formula & symmetry & system & theory & result & experimental value \\
\hline
Mo16S31 & R3m & - & r²SCAN+rVV10 & net magnetization 0.0 μB per atom & - \\
BaLaScZrO$_6$ & P2$_1$ & - & r2SCAN meta-GGA & low-frequency dielectric constant 32 & - \\
Hg$_3$UO$_6$ & R$\bar{3}$ & - & r2SCAN meta-GGA & formation energy per atom -1.5 eV/atom & - \\
CuAuO$_2$ & P2$_1$/c & temperature: 600, bands: hse06, carriers: holes, doping: 19 & AMSET without the carriers' screening of phonons (r²SCAN's bands fitted to HSE06's, with spin-orbit coupling) & AMSET thermopower at 600 K for 10¹⁹ cm⁻³ hole doping 604 uV/K; AMSET-calculated p-type power factor maximized over carrier concentration at 600 K 12.8 μW/(cm K²); p-type PF_max (AMSET, best axis, 600 K) 20.1 μW/(cm K²); thermoelectric power factor (PF) anisotropy ratio, best/worst axis, with hole doping optimized for the best axis (AMSET, T = 600 K) 2.3; maximum p-type thermoelectric figure of merit at 600 K (assumed κ$_L$) 0.61 & - \\
rhodium ditelluride & Pnma & start: r²SCAN & G₀W₀@r²SCAN & G0W0 electron lifetime at 2 eV 6.0 fs; inelastic mean free path of electrons at 2 eV from one-shot GW 2.3 nm; G0W0 hole lifetime at 2 eV 6.3 fs; hole IMFP at 2 eV (G0W0) 1.3 nm; inelastic mean free path of electrons at 5 eV from one-shot GW 2.2 nm & - \\
Te$_2$Se(010) & P2/c & - & r2SCAN meta-GGA & surface energy per unit area 0.1 J/m2 & - \\
ordered Ga$_{0.5}$Al$_{1.5}$O$_3$ & P$\bar{1}$ & - & HSE06 hybrid DFT & calculated E$_g$ 5.8 eV & Ga0.5Al1.5O3 (alloy, R-3c): band gap 7.88 eV (film, XPS energy-loss onset) \\
Co$_2$Si$_3$Se$_3$ & R$\bar{3}$ & - & r²SCAN+rVV10 & compression modulus 121 GPa & - \\